First-principles data

We ran PBEsol on rock-salt sodium bromide [Fm-3m] (-2% uniaxial strain parallel to [110]) (remark: without LO-TO splitting) and found that its highest Γ-point phonon frequency is 145 cm-1. In experiments on NaBr (Fm-3m), the highest zone-centre phonon is 135 cm⁻¹ (film, far-infrared transmission).